DFT results

orthorhombic CsCuZnHfS₄ (Ama2) by r²SCAN+rVV10 → density ρ 4.53 g/cm3, energy relative to competing phases 146 meV/atom, cohesion energy 4.43 eV/atom
cubic intermetallic Tm₈Ni₃Pt₂₁ (Fm3̄m) by DFT (r2SCAN) → K_0 186 GPa
tetragonal dysprosium oxide (Dy₂O₃) (P4₂/nmc) by DFT (r2SCAN) → G-modulus 50 GPa, tensile modulus 134 GPa; vs measured: Dy2O3 (Ia-3): Young's modulus 168 GPa (ceramic, 298 K, extrapolated to zero porosity); Dy2O3 (Mn2O3 type, Ia-3): shear modulus 64.4 GPa (polycrystal, 298 K, resonance)
monoclinic cadmium zinc beryllium sulfide (Cd₄ZnBe₃S₈) (C2) by r²SCAN+rVV10 → average volume per atom 19.6 Å³/atom
tetragonal zirconium copper hydride (ZrCuH) (P4/nmm), (112)-oriented surface by DFT (r2SCAN) → surface energy γ 1.90 J/m^2
T2-MgAl₂C₂ by HSE06+D3 → average volume per atom 10.9 Å³/atom; vs measured: volume 11.49 Å³/atom (298 K, diffraction)
trigonal lithium niobium oxide (Li₂Nb₇O₁₁) (P3̄m1) by DFT (r2SCAN) → formation energy per atom -2.50 eV/atom
monoclinic calcium magnesium tungsten oxide (CaMgW₂O₈) (C2/m) by hybrid DFT (HSE06) → average volume per atom 15.2 Å³/atom
orthorhombic niobium molybdenum cobalt silicide (NbMoCo₂Si₂) (Pmn2₁) by DFT (r2SCAN) → average energy of a set of vacancies 2.11 eV
rhombohedral Ni₅Mo₂TeO₁₄ (R3) by r²SCAN+U+rVV10 → calculated E_g 2.53 eV
tetragonal tin selenide (SnSe₂) (I4₁/acd) by r²SCAN+rVV10 → formation energy per atom -0.37 eV/atom; vs measured: SnSe2 (P-3m1): formation enthalpy -125 kJ/mol (298 K)
tetragonal BaGdB₄C₄ (P4/mbm) by DFT (r2SCAN) → formation energy per atom -0.45 eV/atom